According to MACE-MPA-0 (machine-learned potential), InScO3 (space group R3c) has a volume of 13 Å³ per atom. At the PET-OMAD-S (machine-learned potential) level, MgS6Sr2W (space group I4/m) shows a volume of 21 Å³ per atom. According to PET-OMat-S+D3(BJ) (machine-learned potential), mercury selenide (space group P63mc) has a volume of 30 Å³ per atom. As measured, HgSe (F-43m) has a volume of 28.15 Å³/atom (diffraction). According to PBEsol, BrClRb2 (space group P4/mmm) (+1.5% biaxial strain in the (001) plane) has a volume of 33 Å³ per atom.